lead monotelluride (PbTe) [Pm-3m, cubic] by DFT-PBE → volume per atom 31.9 Å³ per atom; vs observed: PbTe (Fm-3m): volume = 33.61 Å³/atom (298 K, diffraction)
zinc metatitanate (ZnTiO3) [C2/m, monoclinic] by revTPSS (remark: doubtful: it includes the strain energy of another functional's geometry) → ΔEf -2.24 eV/atom; vs observed: ZnTiO3 (R-3): formation enthalpy = -309.1 kcal/mol (298 K)